[r2SCAN+rVV10] LaZn2P2 in No. 164: density = 5.56 g/cm³, cohesive energy = 3.79 eV/atom, states at Fermi level = 0.376 per eV per atom
[hybrid DFT (HSE06)] Li2AgSb in No. 216: calculated least direct gap = 0.90 eV
[r2SCAN with independent particles and G0W0's gap] HfSnS3 in No. 62, gap: G0W0, wavelength: 589, thickness: 500: spread of the onset of absorption between polarisations = 0.66 eV, absorption coefficient at 589 nm = 0.00 per μm, limiting solar efficiency of a film 500 nm thick = 10.2 %, electronic permittivity by independent particles = 7.18
[Boltzmann equation in PET-MAD (on a structure that the potential relaxed and DFT didn't)] RbCaSb in No. 62, temperature: 300: mean lattice thermal conductivity at 300 K by the Boltzmann equation in a learned potential = 1.80 W/(m K), lattice thermal conductivity in its best direction at 300 K by the Boltzmann equation in a learned potential = 2.40 W/(m K), lattice thermal conductivity in its worst direction at 300 K by the Boltzmann equation in a learned potential = 1.40 W/(m K), ratio of the best direction's lattice thermal conductivity to the worst's at 300 K by the Boltzmann equation in a learned potential = 1.67, mean lattice thermal conductivity with one isotope of each element at 300 K by the Boltzmann equation in a learned potential = 1.80 W/(m K), mean width of the phonons, as a share of their frequency, at 300 K by the Boltzmann equation in a learned potential = 1.4 %
[rev-vdW-DF2] K2MgPdF6 in C2/m: calculated band gap = 1.86 eV
[r2SCAN+rVV10] germanium dioxide in No. 122: volume = 15.5 Å³ per atom; vs measured: GeO2 (P42/mnm): volume 9.22 Å³/atom (diffraction)
[linear response in PBEsol] Hf2ReAg in No. 123: electron-phonon coupling λ = 0.43
[r2SCAN, of the electrons alone, at long wavelengths] TlC2N3 in No. 44: birefringence = 0.552, refractive index = 1.888
[r2SCAN+rVV10] SrMnGe in No. 129: density = 5.02 g/cm³, energy above competing phases = -62 meV/atom, cohesive energy = 3.74 eV/atom, states at Fermi level = 0.00 per eV per atom
[linear response in r2SCAN] RaAcPt2 in No. 11: electron-phonon coupling λ in r2SCAN = 0.27
[r2SCAN+rVV10] SrNb2Se4 in No. 31: magnetic moment = 0.00 μB per atom
[perturbation theory (r2SCAN)] CuBe2BS4 in No. 82, temperature: 300, bands: hse06, carriers: holes, doping: 19: electronic permittivity, as AMSET was given it = 6.1
[hybrid DFT (HSE06)] cotunnite lead fluoride: calculated least direct gap = 5.87 eV, density = 8.17 g/cm³, energy above competing phases = 17 meV/atom; vs measured: density 8240 kg/m³ (orthorhombic, 298 K); PbF2 (cubic, Fm-3m): band gap 5.0 eV
[DFT (r2SCAN)] Cs2AlH5 in No. 107: volume = 20.8 Å³ per atom
[DFT (r2SCAN)] ordered In0.5Ga1.5Se3 in No. 144: density = 5.00 g/cm³, energy above competing phases = 12 meV/atom, cohesive energy = 3.30 eV/atom
[Boltzmann equation in PET-OMat, on a structure that the potential relaxed and DFT didn't] SmThO3F in No. 166, temperature: 300: share of the lattice thermal conductivity that is tunnelling between modes at 300 K by the Boltzmann equation in a learned potential = 16 %, share of the heat-carrying phonons' scattering that is by four-phonon collisions at 300 K by the Boltzmann equation in a learned potential = 5 %, free path beyond which half of the heat is carried at 300 K by the Boltzmann equation in a learned potential = 14.2 nm